Computed values

[r²SCAN] Fe4Ni3Pt [C2, monoclinic], +4.5% uniaxial strain along [100]: density of states within about 0.2 eV of the Fermi level = 0.777 states/eV per atom, spin polarisation near the Fermi level = -66.70 %, largest spin moment on one atom = 3.016 μB
[GGA-PBEsol] SiAs [Pnnm], at 8 GPa: density of states within about 0.2 eV of the Fermi level = 0.244 states/eV per atom
[OFR2] FePdS2 [P-6m2]: density of states within about 0.2 eV of the Fermi level = 0.815 states/eV per atom, mean Fermi velocity = 2.577 10⁵ m/s, spin polarisation near the Fermi level = -26.06 %, largest spin moment on one atom = 1.186 μB
[r²SCAN] Co2Mo4Ta3 [P-3m1, trigonal]: density of states within about 0.2 eV of the Fermi level = 0.766 states/eV per atom, spin polarisation near the Fermi level = 30.75 %, largest spin moment on one atom = 1.821 μB
[r2SCAN-L] Cr2O5Sr2 [Pmmm, orthorhombic], no spin (remark: doubtful): density of states within about 0.2 eV of the Fermi level = 0.714 states/eV per atom
[r2SCAN+D3(BJ)] AuSTeY [R-3m, rhombohedral], on the lattice of LaAuSTe: density of states within about 0.2 eV of the Fermi level = 0.021 states/eV per atom
[SCAN] L12 LaPd3: density of states within about 0.2 eV of the Fermi level = 0.231 states/eV per atom, mean Fermi velocity = 7.866 10⁵ m/s
[N12] Zr3TiO [Pm-3m]: density of states within about 0.2 eV of the Fermi level = 0.840 states/eV per atom
[GGA-PBEsol] CoNiSi2Zr2 [C2/m, monoclinic], -1.5% uniaxial strain along [100]: density of states within about 0.2 eV of the Fermi level = 0.550 states/eV per atom, energy relative to the unstrained cell = 2.920 meV/atom, uniaxial stress, positive in tension = -4.470 GPa
[SG4] Al3CuRh4 [R-3m, rhombohedral], +1% uniaxial strain along [1-100]: density of states within about 0.2 eV of the Fermi level = 0.375 states/eV per atom
[GGA-PBEsol] Ba2LuRuO6 [P4/mmm]: density of states within about 0.2 eV of the Fermi level = 0.411 states/eV per atom, largest spin moment on one atom = 1.529 μB [observed: Ba2LuRuO6 (Fm-3m): ordered moment 2.43 μB (powder, for Ru, 5 K, elastic neutron scattering)]
[HSE06] CrIr6Zr [P4/mmm, tetragonal]: density of states within about 0.2 eV of the Fermi level = 0.540 states/eV per atom, spin polarisation near the Fermi level = 11.89 %, largest spin moment on one atom = 2.882 μB
[GAM] Ta7In [Cmmm], at 3 GPa: density of states within about 0.2 eV of the Fermi level = 0.865 states/eV per atom
[WC] Ti3MoN4 [R-3m]: density of states within about 0.2 eV of the Fermi level = 0.480 states/eV per atom
[GGA-PBEsol] Co5Ni3Pt2 [P3m1, trigonal]: density of states within about 0.2 eV of the Fermi level = 1.072 states/eV per atom, spin polarisation near the Fermi level = -69.03 %, largest spin moment on one atom = 1.837 μB
[GGA-PBEsol] NbRh [Cmmm, orthorhombic]: density of states within about 0.2 eV of the Fermi level = 0.900 states/eV per atom, mean Fermi velocity = 4.017 10⁵ m/s
[MS1] Ga4Ti3 [Immm, orthorhombic]: density of states within about 0.2 eV of the Fermi level = 0.498 states/eV per atom
[HSE06] AlIrMgRh [F-43m, cubic], +1% biaxial strain in the (001) plane: density of states within about 0.2 eV of the Fermi level = 0.206 states/eV per atom, mean Fermi velocity = 11.66 10⁵ m/s
[r²SCAN] Ca2SnBiO6 [R3]: density of states within about 0.2 eV of the Fermi level = 0.254 states/eV per atom
[vdW-DF3-opt1] AlNTi2 MAX phase: density of states within about 0.2 eV of the Fermi level = 0.467 states/eV per atom
[LDA] GeIrMnMo [F-43m, cubic]: density of states within about 0.2 eV of the Fermi level = 0.379 states/eV per atom, mean Fermi velocity = 3.201 10⁵ m/s, spin polarisation near the Fermi level = 34.57 %, largest spin moment on one atom = 2.569 μB
[GGA-PBEsol] Al3Co3Ni2Ti2 [P4mm, tetragonal], at 4 GPa: density of states within about 0.2 eV of the Fermi level = 0.773 states/eV per atom
[AM05] Bi2SnTi6 [P-62m, hexagonal], on the lattice of Zr6SnBi2: density of states within about 0.2 eV of the Fermi level = 1.208 states/eV per atom
[r²SCAN] Pd3Rh [C2/m, monoclinic]: density of states within about 0.2 eV of the Fermi level = 1.942 states/eV per atom, mean Fermi velocity = 2.454 10⁵ m/s, energy relative to the Pmmn structure = -53.46 meV/atom
[vdW-DF] BaAu2 [P6/mmm]: density of states within about 0.2 eV of the Fermi level = 0.299 states/eV per atom, mean Fermi velocity = 7.191 10⁵ m/s, shear modulus (Hill average) = 16.52 GPa, Young's modulus (Hill average) = 44.15 GPa, elastic constant C11 = 78.41 GPa, elastic constant C12 = 51.18 GPa
[r2SCAN+SOC] Ag2Au [P-3m1, trigonal]: density of states within about 0.2 eV of the Fermi level = 0.262 states/eV per atom
[TASK] Pt2Si3 [P6_3/mmc, hexagonal]: density of states within about 0.2 eV of the Fermi level = 0.217 states/eV per atom
[HSE06] Ni3Au2Ga2 [C2/m], on the lattice of Pd3Au2Ga2: density of states within about 0.2 eV of the Fermi level = 0.446 states/eV per atom
[LDA] rutile manganese dioxide, -0.75% biaxial strain in the (001) plane: density of states within about 0.2 eV of the Fermi level = 0.244 states/eV per atom, largest spin moment on one atom = 2.594 μB [observed: unstrained MnO2 (rutile, P42/mnm): ordered moment 2.34 μB (for Mn, neutron scattering)]
[revTPSS] C2Sc3 [R-3m, rhombohedral], at 15 GPa: density of states within about 0.2 eV of the Fermi level = 0.546 states/eV per atom
[HSE06] MnPd2 [Cmcm, orthorhombic], on the lattice of MnFe2: density of states within about 0.2 eV of the Fermi level = 0.237 states/eV per atom, spin polarisation near the Fermi level = -31.59 %, largest spin moment on one atom = 3.760 μB [observed: unstrained MnPd2 (orthorhombic, Pnma): ordered moment 4 μB (powder, for Mn, sample with 32 at% Mn, neutron diffraction)]
[mBEEF] MgNiSc2 [P4/mmm, tetragonal]: density of states within about 0.2 eV of the Fermi level = 0.721 states/eV per atom, mean Fermi velocity = 4.191 10⁵ m/s